First-principles data

Q: What does WC give for Cu1 F4 Pt1 [No. 12] (using the PtAgF4 cell parameters) (remark: doubtful: the smearing may have much effect on the result)?
A: The highest spin moment of any atom is 0.000 μB.

Task: estimate the r2SCAN+rVV10 result for Ge1 Sb4 Se7 [No. 164] (at 4 gigapascals).
Answer: volume per atom 24.3 Å³ per atom

Task: estimate the PET-OMat-S (machine-learned potential) result for Cu1 Ir3 N1 [No. 221].
Answer: Voigt–Reuss–Hill shear modulus 87.82 GPa, Hill-averaged Young's modulus 235.7 GPa, elastic stiffness coefficient c11 399.8 GPa, elastic stiffness coefficient c12 172.6 GPa, elastic stiffness coefficient c44 73.87 GPa and Hill-averaged Poisson ratio 0.342

Q: What does r2SCAN+D3(BJ) give for C3H6O [P21/c] (at 3 GPa)?
A: The volume per atom is 6.9 Å³ per atom.
Measurements on C3H6O (P21/c) at ambient pressure find a volume of 8.06 Å³/atom (293 K, diffraction).

Task: estimate the HSEsol result for Au1 Cs4 O2 Rb1 Se1 [No. 123].
Answer: theoretical energy band gap 2.29 eV

Q: What does r2SCAN+D3(BJ) give for NiAs-type aluminium arsenide [No. 194]?
A: The volume per atom is 17.7 Å³ per atom.
Experimentally, AlAs (F-43m) has a volume of 22.67 Å³/atom (diffraction).

Task: estimate the r2SCAN result for C5 Nb2 Si3 [No. 119] (-2.4% isotropic strain within the (001) plane).
Answer: a-axis length 3.118 Å, c-axis lattice parameter 23.72 Å, D_calc 4.754 g/cm3, nearest-neighbor distance averaged over all atoms 1.932 Å, d_min(C–first shell) 1.882 Å and d_max from C to its first coordination shell 2.091 Å

Task: estimate the vdW-DF-C09 result for WTiSn2Se8 [C2/m] (+1% biaxial strain in the (001) plane) (remark: doubtful: the average over energy may be far from the value at the Fermi level itself, and can even change the other way).
Answer: DOS within ~0.4 eV of EF 0.510 states/eV per atom

Task: estimate the SCAN+rVV10 result for Al5 As1 Ga1 P5 [No. 25].
Answer: me* 0.32 m₀

Q: What does rMS-RPBEl give for W3Pd2 [I4/mmm] (on the lattice of Nb3Pd2)?
A: The DOS within ~0.2 eV of EF is 0.793 states/eV per atom.

Q: What does optB88-vdW give for C14H18Br2N2Pd [No. 2]?
A: The theoretical Eg (direct) is 2.186 eV.

Task: estimate the PBEsol result for Mo1 P1 Re1 Sb3 [No. 8].
Answer: DOS within ~0.2 eV of EF 0.488 states/eV per atom

Task: estimate the rVV10 result for C6H6BFO2 [P21/c].
Answer: volume per atom 9.4 Å³ per atom
As measured, it has a volume of 9.74 Å³/atom (100 K, diffraction).

Q: What does PET-OMat-S+D3(BJ) (machine-learned potential) give for La2SnN2Se2 [I4/mmm]?
A: The elastic stiffness coefficient c44 is 39.74 GPa, the Hill-averaged Poisson ratio is 0.258, the longitudinal sound velocity vl (polycrystalline) is 4.846 km s⁻¹, the S-wave velocity of the polycrystalline material is 2.767 km s⁻¹ and the elastic Debye temperature θD is 339.6 K.

Task: estimate the r2SCAN result for Co2 Ge1 Pt1 Si1 [No. 38] (remark: doubtful: it includes the strain energy of another functional's geometry).
Answer: formation energy from the elements -0.16 eV/atom

Task: estimate the PBEsol result for Ag2 Pb1 Pd3 [No. 65] (remark: without LO-TO splitting).
Answer: highest phonon wavenumber at q = 0 (without LO–TO splitting) 185 1/cm

Task: estimate the BLYP result for Ba2 Ca1 O6 Ta1 [No. 12].
Answer: DOS within ~0.2 eV of EF 0.947 states/eV per atom

Task: estimate the LDA result for B2 Hf1 O6 Pb1 [No. 148] (remark: doubtful: it includes the strain energy of another functional's geometry).
Answer: formation energy from the elements -2.81 eV/atom

Task: estimate the r2SCAN+D3(BJ) result for Se2 Te4 Zr3 [No. 164] (-0.75% isotropic strain within the (0001) plane).
Answer: a-axis length 3.878 Å, c-axis lattice parameter 19.79 Å, D_calc 6.068 g/cm3, nearest-neighbor distance averaged over all atoms 2.826 Å, d_min(Se–first shell) 2.711 Å and d_max from Se to its first coordination shell 2.711 Å

Task: estimate the rev-vdW-DF2 result for Ge1 Se3 [No. 11] (+0.8% isotropic strain within the (001) plane).
Answer: DOS within ~0.2 eV of EF 0.078 states/eV per atom, E(ε) − E(0) 0.480 meV per atom and mean in-plane stress σ∥ (positive = tensile) 0.428 GPa

Q: What does DD-RSH-CAM give for Cd3MgS2Te2 [Pmm2] (+1.6% biaxial strain in the (100) plane, other dimensions held)?
A: The theoretical energy band gap is 1.81 eV.

Q: What does HSE06 give for Fe1 P1 Se1 [No. 14] (under uniaxial strain of +1.5% in the [001] direction)?
A: The theoretical energy band gap is 1.09 eV.

Q: What does optPBE-vdW give for C1 Ge1 Si4 Sn2 [No. 1]?
A: The theoretical energy band gap is 0.00 eV.

Q: What does SevenNet-0 (machine-learned potential) give for As2 Ba1 O8 Si1 [No. 12]?
A: The volume per atom is 14.0 Å³ per atom.

Task: estimate the PBEsol result for layered LiCrO2 [R-3m] (-0.8% uniaxial strain along [0001]) (remark: not the ground state).
Answer: strain averaged over the two transverse directions 0.111 %

Q: What does PBEsol give for Al4 Co1 Fe1 Ir4 Ni2 Zr4 [No. 121] (+4.5% (001) biaxial strain, out-of-plane dimension fixed)?
A: The DOS within ~0.4 eV of EF is 0.583 states/eV per atom, the spin polarization near the Fermi level is 14.69 %, the E(ε) − E(0) is 68.40 meV per atom and the mean in-plane stress σ∥ (positive = tensile) is 15.11 GPa.

Task: estimate the MS2 result for In1 Sn1 Ti6 [No. 25] (remark: doubtful: it includes the strain energy of another functional's geometry).
Answer: formation energy from the elements -0.27 eV/atom

Q: What does r2SCAN+D3(BJ) give for C2H5N3S3 [No. 9]?
A: The formation energy from the elements is -0.01 eV/atom.

Task: estimate the MS1 result for Mn1 Ni5 Rh1 Ta1 [No. 47] (under uniaxial strain of +1.6% in the [010] direction).
Answer: volume per atom 12.1 Å³ per atom

Q: What does r2SCAN give for Li2ZnBr2I2 [P1] (+2% uniaxial strain along [010])?
A: The mh* (harmonic average over directions) is 1.218 m₀, the E(ε) − E(0) is 0.417 meV per atom and the σ (uniaxial, tension positive) is 0.221 GPa.

Task: estimate the r2SCAN result for L12 Ni3Sn [No. 221] (+1% isotropic strain within the (001) plane).
Answer: volume per atom 12.7 Å³ per atom
Measurements on unstrained Ni3Sn (Pm-3m) find a volume of 13.03 Å³/atom (diffraction).

Q: What does HSE06+BSE give for Ca1 Cl6 Rb1 Sb1 [No. 149]?
A: The exciton binding energy (lowest direct state) is 1.190 eV, the excitation energy of the lowest-lying bright excitonic state is 3.278 eV and the RI at 589 nm (incl. excitons) is 2.002.